First-principles data

Formula & Space group & System & Method & Remark & Calculated energy band gap [eV] & expt. \\
\hline
Hg2BC2 & I4/mmm & - & HSE12 & - & 0.0 & - \\
NaLiCdSnS3Se & P1 & - & DD-r²SCANH & - & 3.2 & - \\
MoRh2 & Cmcm, No. 63 & on the lattice of MoPd2 & DFT-PBEsol & - & 0.0 & unstrained MoRh2 (ε, hexagonal, P63/mmc): band gap 0 eV (a metal, no gap) \\
Au2CaSnSe2Te2 & C2 & - & DFT (LDA) & doubtful: the cells may differ in a second way, such as a distortion that only some of them made, so their differences needn't come from the stated change & 1.1 & - \\
cubic antiperovskite Ca3GeO & Pm-3m & -0.75% uniaxial strain along [001] & MS2 & - & 0.2 & Ca3GeO (Imma): optical gap 0.8 eV (from a Tauc plot for a direct gap, at room temperature, by diffuse reflectance, on a pressed powder) \\
Ag2SrO2 & C2/c, No. 15 & - & DFT-HSE06 & - & 2.8 & - \\
BaSI & C2/m & - & r²SCANh & - & 2.4 & - \\
Sc2TeSe & P6_3/mmc, No. 194 & - & r²SCAN-L & - & 0.0 & - \\
HfNb2O7 & Pa-3 & at 6 GPa & TPSSh & - & 5.2 & - \\
PtTeF2 & P2_1/m, No. 11 & - & DSH & - & 2.2 & - \\
Ga5P2As2Sb & Imm2 & - & mTASK & - & 1.3 & - \\
In3GaP2Sb2 & C2, No. 5 & +3% biaxial strain in the (100) plane & GW (G0W0 from r²SCAN) & - & 0.5 & - \\